Simulation summary

With PBE, we obtain for GeTaCSn [P3m1] (at 6 GPa) a DOS near E_F (about ±0.4 eV) of 0.466 states/eV per atom. With PBE, we obtain for Pb₂GaVO₆ [P4/mmm, No. 123] (at 4 GPa) a calculated E_g of 0.00 eV. With SevenNet-l3i5 (machine-learned potential), we obtain for Nd2NiO4 [I4/mmm] (remark: not the ground state) a cell volume per atom of 13.2 Å3/atom. Measurements on it find a volume of 12.96 Å³/atom (diffraction). With PBEsol, we obtain for Na₂NbOsO₆ [R-3, No. 148] a cell parameter a of 5.464 Å, a c-axis length of 13.41 Å, a calculated density of 6.106 g/cc and a mean nearest-neighbour distance of 2.045 Å. With PET-OMAD-S (machine-learned potential), we obtain for HgGaAlTe₄ [I-4, No. 82] an elastic modulus C44 of 24.49 GPa. Calculations on K₂CdCrF₇ [Imma, No. 74] with PBE+U yield a cell parameter a of 7.872 Å, a cell length b of 11.16 Å and a c-axis length of 8.292 Å. With LDA, we obtain for ZrHf3O8 [Cmmm] (+1.8% shear strain between [001] and [100]) a hole effective mass (harmonic mean over directions) of 2.268 m0. Calculations on SeI2 [P42/mnm] with rev-vdW-DF2 yield a m_e* of 0.42 m0. With PBE+D3(BJ), we obtain for ordered InSe₀.₅S₀.₅ [Pm, No. 6] (-1.2% biaxial strain in the (001) plane) a calculated minimum vertical band gap of 0.711 eV. With MACE-MPA-0 (machine-learned potential), we obtain for hexagonal cadmium monosulfide (remark: doubtful: it includes the strain energy of another functional's geometry) a relative energy vs. the sphalerite-type polymorph of -3.58 meV per atom. With r2SCAN, we obtain for KAlZr2O6 [Amm2] a cell volume per atom of 18.0 Å3/atom. Calculations on CoNi3Ge2Si2 [Pm] with r2SCAN yield a cell volume per atom of 12.5 Å3/atom.